{"compound": "ScAlSb2", "space_group": "P4/mmm", "method": "GGA-PBEsol", "computed band gap [eV]": 0.00}
{"compound": "In4GaAlSb6", "space_group": "Pm", "method": "r²SCAN", "volume [Å³/atom]": 33.1}
{"compound": "NaCuHfN2", "space_group": "P-4m2", "method": "PET-MAD-S 1.6 (machine-learned potential)", "bulk modulus [GPa]": 72}
{"compound": "NiAs-type MgTe", "system": "at 3 GPa", "method": "MACE-MPA-0 (machine-learned potential)", "volume [Å³/atom]": 25.2, "experiment": "MgTe (P63mc) at ambient pressure: volume 33.00 Å³/atom (diffraction)"}